Computed values

formula  space group  case  experiment  functional  remark  highest zone-center phonon frequency [cm-1]
Au2SbSe  R-3m  -  -  PBEsol  without LO-TO splitting  152
tetragonal Rh-Co-Ni-Al compound RhCo₃Ni₂Al₆  I4/mmm, tetragonal  -  -  MACE-MPA-0 (machine-learned potential)  without LO-TO splitting  341
monoclinic scandium gallium chloride ScGaCl₆  C2, monoclinic  -  -  rev-vdW-DF2  without LO-TO splitting  332
cubic ordered NiSi₁.₅Ge₀.₅  Pn3̄m, cubic  -  -  MACE-MPA-0 (machine-learned potential)  without LO-TO splitting  304
trigonal tantalum titanium carbide TaTi₅C₄  P3m1, trigonal  -  -  MACE-MPA-0 (machine-learned potential)  without LO-TO splitting  638
hexagonal Ni-Co-Pd-Al compound NiCoPd₃Al  P6̄m2, hexagonal  -  -  PET-OMat-S (machine-learned potential)  without LO-TO splitting  284
BaSrCa2As2O  I4mm  -  -  SevenNet-l3i5 (machine-learned potential)  without LO-TO splitting  308
orthorhombic Ge₃PtS₄  Pmmm, orthorhombic  -  -  MACE-MPA-0 (machine-learned potential)  without LO-TO splitting  254
monoclinic GeI₆Mn₂  C2/m, monoclinic  -  -  rVV10  without LO-TO splitting  168
tetragonal Cr-Pd-Sn compound CrPd₁₂Sn₃  P4/mmm, tetragonal  -  -  SevenNet-l3i5 (machine-learned potential)  without LO-TO splitting  217
triclinic Al₂Se₂Te  P1, triclinic  -  -  PET-OMat-S (machine-learned potential)  without LO-TO splitting  395
tetragonal iron nickel aluminum carbide Fe₂NiAlC  P4/mmm, tetragonal  -  -  LDA  without LO-TO splitting  727
C22H4F8O2  P-1  at 2 GPa  -  r²SCAN+D3(BJ)  without LO-TO splitting  3267
tetragonal Ni-Fe-Co compound Ni₂FeCo  I4̄m2, tetragonal  -  -  LDA  without LO-TO splitting  282
tetragonal Mn-Fe-Co-Ga compound MnFeCo₄Ga₂  P4/mmm, tetragonal  -  -  r²SCAN  without LO-TO splitting  304
tetragonal AtLu₃O₄  P4/mmm, tetragonal  -  -  PET-MAD-S 1.6 (machine-learned potential)  without LO-TO splitting  550
tetragonal Co-Pd-Ni compound CoPd₃Ni₄  I4/mmm, tetragonal  -  -  PET-OMat-S (machine-learned potential)  without LO-TO splitting  251
TaMo7  Immm  -  -  PET-MAD-S 1.6 (machine-learned potential)  without LO-TO splitting  225
Pb5SO8  P21/c  -  -  PBEsol  without LO-TO splitting  1062
hexagonal plutonium iridium boride PuIr₃B₂  P6/mmm, hexagonal  +2.4% (0001) biaxial strain, out-of-plane dimension fixed  -  PBEsol  without LO-TO splitting  624
SrCuGe3  I4mm  -  -  r²SCAN  without LO-TO splitting  219
monoclinic Co-Ag-Cu compound Co₃Ag₂Cu₂  Cm, monoclinic  -  -  MACE-MPA-0 (machine-learned potential)  without LO-TO splitting  221
RbSnBi  P63mc  -  -  PBEsol  without LO-TO splitting  148
double perovskite Ba₂O₆UZn  -  -  highest zone-centre phonon = 762 cm⁻¹ (powder, Raman)  r²SCAN  without LO-TO splitting  743
rhombohedral Cu-Rh-Al compound CuRhAl₁₂  R3̄, rhombohedral  -  -  MACE-MPA-0 (machine-learned potential)  without LO-TO splitting  321
rhombohedral vanadium cobalt silicide VCoSi  R3̄m, rhombohedral  -  -  HSE06  without LO-TO splitting  395
NiPtCu6  P4/mmm  -  -  EAM (force field)  without LO-TO splitting  288
monoclinic zirconium cobalt palladium phosphide Zr₄CoPdP₂  Pm, monoclinic  -  -  PET-OMat-S (machine-learned potential)  without LO-TO splitting  334
CoNiIn6  P4/mmm  -  -  PET-OMat-S (machine-learned potential)  without LO-TO splitting  159
orthorhombic Ag₈In₂PbSb₄Sn  Cmmm, orthorhombic  -  -  SevenNet-l3i5 (machine-learned potential)  without LO-TO splitting  128
triclinic C₄H₅BrN₂O  P1̄, triclinic  -  -  PET-MAD-S 1.6+D3(BJ) (machine-learned potential)  without LO-TO splitting  3594
orthorhombic Nb-Mo-Os compound Nb₆MoOs  Pmmm, orthorhombic  -  -  MACE-MPA-0 (machine-learned potential)  without LO-TO splitting  250